Simulation summary

Compound & Space group & System & Method & Result \\
\hline
LaNi2Si2 & I4/mmm & (112) surface, no spin & r²SCAN+rVV10 & vacuum work function 3.66 eV \\
HfSiS4 & C2/m & - & r²SCAN+rVV10 & V/N 22.7 Å³ per atom \\
MgWO$_4$ & F$\bar{4}$3m & - & DFT-r2SCAN & electron band mass 2.93 m₀ \\
Rh$_3$Ga$_2$Ge$_5$ & I4/mmm & - & DFT-r2SCAN & crystallographic density D$_x$ 8.26 g/cc; decomposition energy ΔE$_d$ (compound minus competing phases) 1 meV per atom; atomisation energy per atom 4.54 eV per atom; density of states at the Fermi level 0.21 per eV per atom \\
PrCoGe & P4/nmm & spin-unpolarized & DFT-r2SCAN & ΔE$_f$ -0.53 eV per atom \\
BaPbSi2O6 & P21 & (001) surface & r²SCAN+rVV10 & E$_{vac}$ − E$_{VBM}$ 6.21 eV \\
In2ZrBr6 & P4/mnc & - & r²SCAN+rVV10 & net spin moment 0.00 μ_B/atom \\
Th2Ru2Al & Immm & (112) surface & DFT-r2SCAN & vacuum work function 3.39 eV \\
InPb$_3$(100) slab & Pm$\bar{3}$m & - & r²SCAN+rVV10 & E$_{surf}$ 0.49 J m-2 \\
LiMg$_5$TaO$_8$ & Immm & ion: Mn4+ & a hybrid's calculation of manganese's light (HSE06 ΔSCF on r²SCAN+U's structure, scaled to measurement) & spectral position of the Mn(IV) ²E line 1.87 eV \\
Rb$_2$GeSe$_3$ & C2/m & - & r²SCAN+rVV10 & net spin moment 0.00 μ_B/atom \\
DyScGa$_6$ & Fm$\bar{3}$m & - & BEEF-vdW & crystallographic density D$_x$ 6.90 g/cc; density of states at the Fermi level 0.46 per eV per atom \\
Rb$_3$TlAs$_2$(100) slab & Ibam & - & r²SCAN+rVV10 & E$_{surf}$ 0.23 J m-2 \\
Na4O(SO4) & I-4 & - & DFT-r2SCAN & V/N 14.5 Å³ per atom \\
3C-SiC:OV⁰ [cap: Ge, back: C, strain (%): (−0.1, −1.5, +2)] & - & - & r²SCAN energies of spin-polarised determinants & triplet-to-singlet excitation energy 0.11 eV \\
CsCaAs & P4/nmm & - & r²SCAN+rVV10 & crystallographic density D$_x$ 3.78 g/cc; decomposition energy ΔE$_d$ (compound minus competing phases) -107 meV per atom; atomisation energy per atom 3.10 eV per atom \\